Calculated properties

r2SCAN+U run on Bi2FeO6 in P321, No. 150 finished: D(EF) = 0.05 per eV per atom
DFT (r2SCAN) run on Mg3ZnSe4 in Pmn21, No. 31, temperature: 300 finished: LTC in the direction of easiest heat flow at 300 K from the phonon Boltzmann equation at the r2SCAN level = 12.66 W/mK, Tr(κL)/3 of the isotopically pure material at 300 K (BTE, r2SCAN functional) = 13.03 W/mK, four-phonon scattering rate of heat-carrying phonons normalized to their total rate at 300 K (Boltzmann equation, r2SCAN functional) = 15.4 %, cutoff MFP giving half of the total lattice thermal conductivity at 300 K by the BTE with the r2SCAN meta-GGA = 121.0 nm, a-axis lattice thermal conductivity at 300 K (r2SCAN, phonon BTE) = 12.41 W/mK, component of the lattice thermal conductivity tensor along b at 300 K (DFT-r2SCAN, BTE) = 11.84 W/mK
DFT (r2SCAN) run on tetragonal lanthanum vanadate finished: LTC in the direction of easiest heat flow at 600 K from the phonon Boltzmann equation at the r2SCAN level = 5.01 W/mK
DFT (r2SCAN) run on NaCu3As2 in C2/m, No. 12 finished: r2SCAN square-wire resistivity ρ (w = 8 nm, T = 300 K, any SOC correction included) = 20.7 μΩ-cm, τ_Drude (300 K, r2SCAN, SOC-corrected where applicable) = 14.0 fs, phonon contribution to the electrical resistivity at 77 K (Ziman formula) = 4.70 μΩ-cm, plasma frequency (r2SCAN, with any SOC correction) = 3.71 eV, (1/ρ)(dρ/dT) of the phonon-limited resistivity at 300 K in r2SCAN with any SOC correction = 0.352 % per K, r2SCAN electrical resistivity anisotropy ratio (max/min, including any SOC correction) = 8.10
r2SCAN+rVV10 run on Th2Zn2Te in R-3m finished: transport spin polarization (negative if minority spins dominate) = 0.00 %, rms group velocity of electrons at the Fermi energy = 2.65 10⁵ m/s, min. plasma freq. over all directions = 1.73 eV, ρλ product = 42.7 10⁻¹⁶ Ω m², resistivity × electron MFP, best axis = 35.6 10⁻¹⁶ Ω m², product of bulk resistivity and mean free path along the least favourable axis = 47.5 10⁻¹⁶ Ω m²
DFT (r2SCAN) run on La6WO12 in R-3, No. 148 finished: a-axis lattice thermal conductivity at 300 K (r2SCAN, phonon BTE) = 3.25 W/mK, component of the lattice thermal conductivity tensor along b at 300 K (DFT-r2SCAN, BTE) = 3.25 W/mK, κL,c(300 K) from DFT (r2SCAN) + phonon BTE = 4.01 W/mK, cutoff MFP giving half of the total lattice thermal conductivity at 300 K by the BTE with the r2SCAN meta-GGA = 31.1 nm, Tr(κL)/3 of the isotopically pure material at 300 K (BTE, r2SCAN functional) = 3.51 W/mK, four-phonon scattering rate of heat-carrying phonons normalized to their total rate at 300 K (Boltzmann equation, r2SCAN functional) = 5.4 %
DFT (r2SCAN) run on V6Mo in R-3, No. 148 finished: shear modulus = 46 GPa, Young's modulus E = 128 GPa
DFT (r2SCAN) run on Nb15MoO40F in C2, No. 5 finished: compression modulus = 169 GPa
DFT (r2SCAN) run on LiAg6F12 (21-31) surface in R-3, No. 148 finished: surface energy γ = 0.3 J m⁻²
DFT (r2SCAN) run on Fe2B7 in Pbam, No. 55 finished: shear modulus = 215 GPa, Young's modulus E = 508 GPa
r2SCAN+rVV10 run on Zr6MnBi2 in P-62m finished: spectral bandwidth of optical hyperbolicity = 0.00 eV, CIE 1976 a,b chroma = 6, L* value = 77, red–green coordinate a* = 1, b* value = 6, minimum principal-axis plasma energy ħω_p,min = 1.05 eV
DFT (r2SCAN) run on Y2BeO4 in Pnma, No. 62 finished: average volume per atom = 13 Å3/atom; vs lab value: volume 12.98 Å³/atom (diffraction)
anisotropic Eliashberg theory in r2SCAN run on NdZnGa3 in I4mm, No. 107 finished: anisotropic Eliashberg Tc (r2SCAN, with any spin-orbit correction) = 0.0 K
hybrid DFT (HSE06) run on half-Heusler ThPtSn finished: calculated Eg = 1.1 eV
r2SCAN+rVV10 run on TiS3 in P21/m finished: LTC in the direction of easiest heat flow at 300 K from the phonon Boltzmann equation at the r2SCAN level = 15.96 W/mK
r2SCAN with the gap of HSE06, with independent particles run on infinite-layer CaCuO2, gap: HSE06, wavelength: 223, period: 100, width: 30, height: 150 finished: 223 nm refractive index (RI) of the film = 1.82, film extinction coefficient at 223 nm = 0.66
DFT (r2SCAN) run on Ba2La2O5 (1 0 0) surface in Pbam, No. 55 (remark: may be polar) finished: surface energy γ = 0.8 J m⁻²
r2SCAN+U run on SrV3O7 in Pmmn, No. 59 finished: maximum magnetic moment on an individual atom = 0.71 μ_B, magnetisation μ0M = 0.00 T, energy by which FM order is favored over the best competing order = -3 meV per magnetic atom
r2SCAN+rVV10 run on CuGa2AsS2 in I-4m2, No. 119 finished: average volume per atom = 20 Å3/atom
r2SCAN+rVV10 run on Ba3Sr3Sb2N2 (10-10) surface in P63/mmc, No. 194 finished: surface energy γ = 0.7 J m⁻²
DFT (r2SCAN) run on BaCu2(AsO4)2 in P21/c finished: average volume per atom = 14 Å3/atom; vs lab value: volume 13.88 Å³/atom (diffraction)
Boltzmann equation in r2SCAN+U run on HfV2O6 in C2/m, No. 12 (remark: without scattering by spins) finished: lattice thermal conductivity anisotropy κ_max/κ_min at 300 K (r2SCAN+U, BTE) = 1.87, r2SCAN+U BTE phonon thermal conductivity κph in the direction of poorest heat conduction at 300 K = 4.74 W/mK, κl,avg at T = 300 K from r²SCAN+U = 7.02 W/mK
the Boltzmann equation for a metal (r2SCAN, scaled by Ziman's formula, with PBEsol's spin-orbit correction) run on AcCdIn in C2/m finished: phonon-limited resistivity at 77 K from the Ziman formula (r2SCAN, including any spin-orbit correction) = 14.46 μΩ-cm
DFT (r2SCAN) run on Zr4RhSi in P4/mcc, No. 124 finished: compression modulus = 133 GPa